Computed values

Formula; Symmetry; System; experiment; Theory; Computed E_g [eV]
AlSr₂AsO₆; Fm3̄m; uniaxial [111] strain of +1%; -; HSE03; 2.89
SiC2N4; Pn-3m; -; -; N12-SX; 5.75
wurtzite InAs; P6₃mc; uniaxial [112̄0] strain of +2%; InAs (wurtzite, P63mc): band gap = 0.48 eV (nanostructure, 10 K, polarized photocurrent spectroscopy); hybrid DFT (HSE06); 0.34
NiY₂P; Amm2; -; -; DFT (r2SCAN); 0.00
AlMo₅; Cmmm; with the lattice vectors of Nb₅Al; -; r2SCAN+SOC; 0.00
Ir₄Fe; R3̄m; -; -; BLYP; 0.00
Pd₂ScSi₂; I4/mmm; -; -; HISS; 0.00
ordered Cd₀.₂₅Zn₀.₇₅O; R3m; -; Cd0.25Zn0.75O (alloy, P63mc): band gap = 2.46 eV (film, near-band-edge luminescence); HISS; 2.43
ordered Zr₀.₇₅Ti₀.₂₅O₂; P4̄3m; (001) in-plane biaxial strain of -1.6%; -; hybrid DFT (HSE06); 5.16
Pd₉VTa₂; P3̄m1; -; -; MVS; 0.00
MgCdZn2O4; I-42m; -; -; DFT (LDA); 0.82
t-HfO₂; -; uniaxial [001] strain of +4.5%; unstrained HfO2 (monoclinic, P21/c): band gap = 5.7 eV; AM05; 4.75
SnGe₆C; P3m1; -; -; DFT (PBEsol); 0.00
HfLi₂N₂; P3̄m1; -; -; DFT (PBEsol); 1.85
ZnHg₂BeTe₄; Pmm2; -; -; evGW0@r2SCAN; 1.24
Si₅C₃Ge₂; I4̄m2; (001) in-plane biaxial strain of -1.6%; -; r2SCAN-L; 0.00
ordered Mg₀.₇₅Zn₀.₂₅Se; Cmmm; -; -; TPSSh; 1.22
Pd2Zn3; R-3m; -; -; r2SCAN+D3(BJ); 0.00
rhombohedral BaBiO3; R-3; -0.8% uniaxial strain along [0001]; -; hybrid DFT (HSE06); 1.02
Mo₂VHf₂; R3̄m; -; -; AM05; 0.00
MgCa₃O₄; Pmmm; -; -; DFT (LDA); 3.76
Al₂ZnAgBa; Imm2; -; -; BEEF-vdW; 0.00
CdBe₄SSe₄; Imm2; -; -; DFT (PBEsol); 2.52
ScAuSe2; P-3m1; -; -; r2SCANh; 1.03